Mn<sub>3</sub>Ag<sub>5</sub> (No. 10) by BEEF-vdW → electronic DOS in a window of about ±0.4 eV centered on the Fermi energy 0.751 states/eV per atom, maximum site-projected spin moment 3.930 μ_B
ScRhGaAl<sub>4</sub> (No. 123) by PBEsol → bulk elastic modulus 107 GPa
Pt<sub>5</sub>Zn<sub>3</sub> (No. 55) by PBEsol → lowest optical phonon frequency at Γ (imaginary shown as negative) 40.18 cm^-1
MgO<sub>10</sub> (No. 123) by vdW-DF-C09 → electronic DOS in a window of about ±0.4 eV centered on the Fermi energy 0.802 states/eV per atom
Lu<sub>9</sub>Al<sub>3</sub>O<sub>2</sub> (No. 164) by PET-OMat-S (machine-learned potential) → stiffness matrix element C44 42.38 GPa, Poisson's ratio (Voigt–Reuss–Hill average) 0.243, polycrystalline P-wave velocity 3.780 km/s, transverse elastic wave velocity in the polycrystal 2.203 km/s, elastic-constant Debye temperature T<sub>D</sub> 262.7 K
SrPbHf<sub>2</sub>O<sub>6</sub> (No. 51), Pmma order with 67% unlike pairs by TPSS (remark: doubtful) → conduction-band effective mass 0.81 mₑ
ZrTiPd2Si2 (P-4m2) by r²SCAN → mean atomic volume 18 A^3/atom
ZrTaGaC (P-3m1), P-3m1 order with 17% unlike pairs by TASK → electronic DOS in a window of about ±0.4 eV centered on the Fermi energy 0.302 states/eV per atom
monoclinic NbTe<sub>2</sub> (No. 12), +4.5% biaxial strain in the (010) plane by rSCAN → computed band-gap energy 0.0 eV; vs measured: unstrained NbTe2 (C2/m): band gap = 0 eV (a metal, no gap)
C4H20Cl6Ir2O6 (P-1), -1.6% biaxial strain in the (001) plane by r²SCAN+D3(BJ)-ATM → mean atomic volume 11 A^3/atom
In4Co (Ibam) by PBEsol (remark: without LO-TO splitting) → highest phonon wavenumber at q = 0 (without LO–TO splitting) 231 cm^-1
AgNaIn2S4 (I-42m) by PET-OMat-S (machine-learned potential) → VRH shear modulus G 14.48 GPa, Young's modulus E in the Hill approximation 39.06 GPa, stiffness matrix element C11 52.22 GPa, stiffness matrix element C12 39.28 GPa, stiffness matrix element C13 35.68 GPa, stiffness matrix element C33 62.61 GPa
CSe<sub>2</sub> (No. 62), at 8 GPa by rev-vdW-DF2 → computed band-gap energy 0.8 eV
Mg<sub>4</sub>Pd<sub>3</sub>Zn (No. 166) by PET-MAD-S 1.6 (machine-learned potential) → mean atomic volume 16 A^3/atom
COTe (No. 160), -1% uniaxial strain along [11-20] by TASK (remark: doubtful) → conduction-band effective mass 1.70 mₑ
C<sub>8</sub>H<sub>9</sub>NOS (No. 2), at 3 GPa by rVV10 → mean atomic volume 8 A^3/atom; vs measured: C8H9NOS (P-1) at ambient pressure: volume = 10.35 Å³/atom (223 K, diffraction)
Ti<sub>3</sub>NbCu<sub>3</sub> (No. 160) by r²SCAN → mass density 6.655 g/cm³, mean nearest-neighbour (NN) spacing 2.644 Å, a-axis lattice constant 2.830 Å, cell parameter along the c axis 46.10 Å, mean Nb-site bond distance (CN = 12) 2.916 Å
La<sub>3</sub>Pt<sub>3</sub>InGaSn (No. 6), -4.5% biaxial strain in the (100) plane by PET-OMAD-S (machine-learned potential) → mean atomic volume 22 A^3/atom
In4NP2As (Pmm2) by LDA → mean atomic volume 23 A^3/atom
MnSnSb<sub>2</sub>O<sub>8</sub> (No. 65) by rMS-RPBEl (remark: not the ground state) → electronic DOS in a window of about ±0.4 eV centered on the Fermi energy 0.158 states/eV per atom, spin polarization ratio near the Fermi energy 86.30 %, maximum site-projected spin moment 4.387 μ_B
Sr<sub>4</sub>Al<sub>6</sub>O<sub>12</sub>Te (No. 217) by PBEsol (remark: doubtful) → hole conductivity effective mass (directional harmonic mean) 4.188 mₑ
Y6Rh2Al5GaGe4 (Amm2) by SevenNet-l3i5 (machine-learned potential) → VRH shear modulus G 38.07 GPa, Young's modulus E in the Hill approximation 100.7 GPa, Poisson's ratio (Voigt–Reuss–Hill average) 0.323, polycrystalline P-wave velocity 5.017 km/s, transverse elastic wave velocity in the polycrystal 2.566 km/s, elastic-constant Debye temperature T<sub>D</sub> 316.9 K
CoCu<sub>3</sub>Al<sub>4</sub> (No. 123) by revTPSS → electronic DOS in a window of about ±0.2 eV centered on the Fermi energy 0.255 states/eV per atom, spin polarization ratio near the Fermi energy -1.52 %, maximum site-projected spin moment 0.629 μ_B
Pd<sub>4</sub>AuIn (No. 12) by TM (remark: doubtful: it includes the strain energy of another functional's geometry) → formation energy from the elements -0.3 eV atom⁻¹